Calculated properties

GGA-PBE predicts that InGa2AlSb4 (R3m, no. 160) (under biaxial strain of -1% in the (11-20) plane) has a lattice constant a of 4.449 Å, a unit-cell parameter c of 43.40 Å, a D_calc of 5.102 g/cc, an average nearest-neighbor distance of 2.695 Å, a shortest Al–neighbor distance in the first coordination shell of 2.684 Å and a first-shell Al bond distance (max.) of 2.718 Å.

GGA-PBEsol predicts that 6H-SiC (P63mc, no. 186) (under biaxial strain of +1% in the (0001) plane) has a lattice constant a of 3.111 Å, a unit-cell parameter c of 15.08 Å, a D_calc of 3.159 g/cc, an average nearest-neighbor distance of 1.893 Å, a shortest Si–neighbor distance in the first coordination shell of 1.891 Å and a first-shell Si bond distance (max.) of 1.902 Å. As measured, unstrained SiC (6H, P63mc) has a density of 3.21 g/cm³ (calculated from cell, X-ray). As measured, unstrained SiC (α, hexagonal, P63mc) has a = 3.073, c = 15.08 Å.

GGA-PBEsol gives WNb6 (Fmmm, no. 69) (under uniaxial strain of +1.2% in the [100] direction) a lattice constant a of 3.284 Å, a b-axis length of 4.507 Å, a unit-cell parameter c of 32.54 Å, a D_calc of 10.22 g/cc, an average nearest-neighbor distance of 2.783 Å and a shortest W–neighbor distance in the first coordination shell of 2.775 Å.

GGA-PBE predicts that HfZr2TiO8 (P-42m) (+0.75% biaxial strain in the (001) plane) has a lattice constant a of 5.139 Å, a unit-cell parameter c of 5.060 Å, a D_calc of 6.670 g/cc, an average nearest-neighbor distance of 2.003 Å, a shortest Ti–neighbor distance in the first coordination shell of 1.872 Å and a first-shell Ti bond distance (max.) of 1.872 Å.

GGA-PBE gives Li4Mg2PbSn (R-3m) (+1.5% uniaxial strain along [0001]) a lattice constant a of 4.768 Å, a unit-cell parameter c of 23.74 Å, a D_calc of 4.288 g/cc, an average nearest-neighbor distance of 2.919 Å, a shortest Li–neighbor distance in the first coordination shell of 2.912 Å and a first-shell Li bond distance (max.) of 3.006 Å.

GGA-PBE predicts that AuBiO2 (P4mm, no. 99) has a lattice constant a of 4.074 Å, a D_calc of 11.01 g/cc and an average nearest-neighbor distance of 2.313 Å.

PBE+D3(BJ) predicts that Nb4C3 (R-3m) has a lattice constant a of 3.120 Å, a unit-cell parameter c of 30.38 Å, a D_calc of 7.932 g/cc and an average nearest-neighbor distance of 2.181 Å. Experimentally, it has a = 3.14, c = 30.1 Å (laitakarite type).

GGA-PBE predicts that a two-dimensional structure of CrNbS4 has a lattice constant a of 3.225 Å, a b-axis length of 5.563 Å, an average nearest-neighbor distance of 2.357 Å and a geometric thickness (center to center of the outermost atoms) of 3.140 Å.

GGA-PBEsol gives CsCl-type TiRu a lattice constant a of 3.046 Å, a D_calc of 8.751 g/cc, an average nearest-neighbor distance of 2.638 Å, a shortest Ti–neighbor distance in the first coordination shell of 2.638 Å and a first-shell Ti bond distance (max.) of 2.638 Å. In the lab, it shows a = 3.06 Å.

GGA-PBEsol predicts that beta-Co has a lattice constant a of 3.465 Å, a D_calc of 9.406 g/cc and an average nearest-neighbor distance of 2.450 Å. In experiments on Co (Fm-3m), a = 3.544 Å (fcc, high-temperature phase) and the density is 8.7 g/cm³ (β, 293 K).

GGA-PBE gives thiospinel CoNi2S4 (Fd-3m) a lattice constant a of 9.397 Å, a D_calc of 4.877 g/cc, an average nearest-neighbor distance of 2.182 Å, a shortest Co–neighbor distance in the first coordination shell of 2.139 Å and a first-shell Co bond distance (max.) of 2.139 Å. When CoNi2S4 (Fd-3m) is measured, a = 9.43 Å (siegenite, spinel type).

GGA-PBEsol gives Ca3Cu2FeO6 (P4/mmm, no. 123) (under biaxial strain of +1.5% in the (001) plane) a lattice constant a of 3.879 Å, a unit-cell parameter c of 9.458 Å, a D_calc of 4.657 g/cc, an average nearest-neighbor distance of 2.070 Å, a shortest Cu–neighbor distance in the first coordination shell of 1.940 Å and a first-shell Cu bond distance (max.) of 1.940 Å.